Simulation summary

Compound, Symmetry, System, Method, Remark, Result, observed
tetragonal GaScN2, P-4m2, -, PET-OMAD-S (machine-learned potential), -, heat of formation -1.1 eV/atom, -
tetragonal Pb2InTaO6, P4/mmm, -, DFT (PBE), -, lowest zone-center optical phonon frequency (negative if imaginary) -178.9 cm-1, -
FeAsS, P21/c, +6.75% shear strain between [100] and [010], DFT (PBEsol), doubtful, electron band mass 2.94 m₀, -
tetragonal Pb4SnS5, I4/mmm, lattice fixed to that of Pb4SnSe5, revTPSS, -, computed smallest valence-to-conduction band gap at the same k-point 0.362 eV, -
cubic Sr2AlBiO6, Fm-3m, under 6 GPa pressure, DFT (r2SCAN), -, lattice parameter a 7.860 Å; density ρ 6.937 g/cm^3; mean distance to the closest neighbouring atom 2.078 Å; shortest Al nearest-neighbour distance 1.881 Å; maximum first-shell bond length around aluminum 1.881 Å; change in cell volume -3.494 %, -
InGaAsSb, R3m, -, DFT (r2SCAN), -, electronic density of states near the Fermi level (within about 0.2 eV) 0.074 states/eV per atom, -
MoWS2Te2, P-6m2, -1.5% biaxial strain in the (0001) plane, MACE-MPA-0+D3(BJ) (machine-learned potential), -, cell volume per atom 20 Å^3/atom, -
orthorhombic TiSnGe2O8, Cmmm, lattice fixed to that of HfSnGe2O8, DFT (PBE), -, computed band gap Eg 1.5 eV, -
orthorhombic Sc2AlN3, Immm, +3% (001) biaxial strain, CHGNet 0.3.0+D3(BJ) (machine-learned potential), -, ΔE vs. the undeformed cell 19.09 meV/atom; average in-plane stress (tensile positive) 10.03 GPa, -
MoAg, Cmmm, -2.4% biaxial strain in the (100) plane, DFT (PBEsol), -, cell volume per atom 16 Å^3/atom, -
GeSiO4, P63mc, -, DFT (r2SCAN), -, heat of formation -2.3 eV/atom, -
15R-ZnS, -, -1% (0001) biaxial strain, PET-OMAD-S (machine-learned potential), -, ΔE vs. the undeformed cell 1.948 meV/atom; average in-plane stress (tensile positive) -1.629 GPa, -
monoclinic MgZn6O7, Cm, +1% (001) biaxial strain, RPBE, -, electron band mass 0.19 m₀, -
ScMg2Se3F, P-6m2, -, PET-OMat-S (machine-learned potential), -, lowest zone-center optical phonon frequency (negative if imaginary) 80.90 cm-1, -
BaCaTi2O6, Cm, on the lattice of BaSrTi2O6, DFT (PBEsol), -, mean distance to the closest neighbouring atom 2.017 Å; mean bond length between the Ca site and its 12 nearest neighbours 2.760 Å, -
wurtzite CuCl, P63mc, -, PW91, -, lowest zone-center optical phonon frequency (negative if imaginary) 46.13 cm-1, -
trigonal TaNbC, P3m1, -1.5% (0001) biaxial strain, DFT (PBEsol), -, lattice parameter a 3.056 Å; c 4.979 Å; density ρ 11.79 g/cm^3; mean distance to the closest neighbouring atom 2.165 Å; shortest Ta nearest-neighbour distance 2.163 Å; maximum first-shell bond length around tantalum 2.163 Å, -
tetragonal Li2BiAsO6, P4/m, under 6 GPa pressure, optB88-vdW, doubtful, electronic density of states near the Fermi level (within about 0.2 eV) 0.309 states/eV per atom, -
Cd2MnSeTe2, Imm2, -2% biaxial strain in the (001) plane, DFT (PBEsol), -, net spin moment 0.8 Bohr magnetons per atom, -
monoclinic Cd2P2O7, C2/m, under 3 GPa pressure, DFT (LDA), -, computed band gap Eg 3.0 eV, -
PbFe2TiO6, R3, -, DFT (PBE), doubtful, electron band mass 4.36 m₀, -
trigonal W3MoSe4Te4, P3m1, -1% (0001) biaxial strain, rev-vdW-DF2, -, (0001) out-of-plane strain 0.488 %, -
WS3, Pm-3m, -2.4% biaxial strain in the (111) plane, DFT (PBEsol), doubtful, ΔE vs. the undeformed cell 10.36 meV/atom, -
Ag, Fm-3m, -, DFT (PBEsol), -, average vF 14.14 10⁵ m/s; G_Hill 35.65 GPa; Young's modulus (Voigt–Reuss–Hill average) 97.26 GPa; C11 144.6 GPa; C12 106.7 GPa; C44 54.34 GPa, "shear modulus 28 GPa (approximate), Young's modulus 82.7 GPa (fcc), C11 124 GPa (A1, single crystal, 298 K, adiabatic), C12 93.7 GPa (single crystal, 300 K, adiabatic), C44 46.1 GPa (fcc, 298 K)"
LaScSi2O7, C2, on the lattice of LaLuSi2O7, revTPSS, doubtful, hole effective mass (harmonic mean over directions) 2.110 m₀, -
PtAg3, Pm-3m, -, DFT (PBE), -, K0 118 GPa, -
tetragonal Mg2TiMnO6, P4/mmm, -, DFT (LDA), not the ground state, net spin moment 0.3 Bohr magnetons per atom, -
hexagonal MoWSe4, P-6m2, -, rev-vdW-DF2, -, cell volume per atom 21 Å^3/atom, -
B2 AlIr, -, -, DFT (r2SCAN), doubtful, electronic density of states near the Fermi level (within about 0.2 eV) 0.216 states/eV per atom; average vF 3.783 10⁵ m/s, -
vacancy-ordered double perovskite Cs2TiCl6, -, -, DFT (r2SCAN), -, K0 12 GPa, -
Pb2ZrTiO6, P4mm, -2.4% biaxial strain in the (001) plane, r2SCAN+rVV10, without LO-TO splitting, top zone-centre optical mode 818 cm-1, -
orthorhombic SrZrO3, Imma, -0.8% (001) biaxial strain, rigid-ion Morse (force field), -, cell volume per atom 14 Å^3/atom, unstrained SrZrO3 (Pnma): volume 13.79 Å³/atom (diffraction)